Simulation summary

Compound	Symmetry	Case	Theory	Result	measured
ZnGaAl2	R3m	-	r2SCAN+rVV10	Drude plasma frequency for E ∥ a 9.06 eV; b-axis plasma frequency 9.06 eV; ω$_p$,c 8.89 eV; largest plasma energy ħω_p along any direction 9.06 eV	-
TiSe$_7$	No. 11	-	r2SCAN+D4	average volume per atom 24.8 A^3/atom	-
ScTaIr2BiSb	I-4	-	r2SCAN	calculated VBM–CBM gap 1.10 eV	-
BiTlS$_2$	No. 166	-	optB86b-vdW	average volume per atom 27.0 A^3/atom	volume 26.59 Å³/atom (295 K, diffraction)
ordered W$_{0.5}$Mo$_{0.5}$F$_3$	No. 148	-	r2SCAN+U+rVV10	average volume per atom 13.6 A^3/atom	-
Lu2GeO5	C2/c	-	HSE06	κ$_{ph}$(300 K) along a from HSE06 Boltzmann transport calculations 3.70 W/mK; HSE06-BTE κ$_l$ ∥ b at 300 K 3.08 W/mK; lattice thermal cond. κ$_{latt}$ ∥ c (T = 300 K, HSE06, Boltzmann eq.) 2.98 W/mK; Λ at κ$_{cum}$/κ$_L$ = 0.5 (HSE06 phonon BTE, 300 K) 46.3 nm; κ$_L$,avg (300 K, isotopically pure, BTE, HSE06) 3.15 W/mK; relative contribution of four-phonon processes to the scattering of heat-carrying modes at 300 K, from the Boltzmann transport equation with HSE06 5.7 %	-
V$_2$Be$_3$O$_8$	No. 146	-	r2SCAN	density 3.07 g/cm³; energy relative to the most stable decomposition products 42 meV/atom; atomization energy per atom 6.01 eV atom⁻¹	-
BiCaNaN$_2$	No. 47	-	r2SCAN	formation energy per atom -0.46 eV atom⁻¹	-
NiSc6N4	I4/mmm	(114) surface, no spin	r2SCAN	work function Φ 2.66 eV	-
PtCaSi (100) surface	No. 198	-	r2SCAN	work function Φ 3.60 eV	-
Hf$_3$ScN$_4$	No. 221	-	r2SCAN	current spin polarization (I$_{maj}$ − I$_{min}$)/(I$_{maj}$ + I$_{min}$) 0.00 %; minimum plasma frequency over all directions 8.01 eV; largest plasma energy ħω_p along any direction 8.01 eV; ρ$_{0λ}$ 8.3 10⁻¹⁶ Ω m²; minimum ρλ over the transport axes 8.3 10⁻¹⁶ Ω m²; resistivity–mean free path product along the least favorable axis 8.3 10⁻¹⁶ Ω m²	-
KSb$_3$S$_5$ (12$\bar{1}$) surface	No. 14	-	r2SCAN+rVV10	surface energy γ 0.30 J m-2	-
AgCuMg$_2$Sb$_2$	No. 120	temperature: 300	r2SCAN+rVV10	phonon thermal conductivity along the c axis at 300 K from r2SCAN Boltzmann transport calculations 0.89 W/mK	-
NdN	No. 186	-	LDA	modulus of elasticity in shear 33 GPa; modulus of elasticity in tension 91 GPa	-
KBaBiTeO6	R3	-	r2SCAN	formation energy per atom -1.82 eV atom⁻¹	-
Ca$_6$SiBi$_2$	No. 14	-	r2SCAN	formation energy per atom -0.67 eV atom⁻¹	-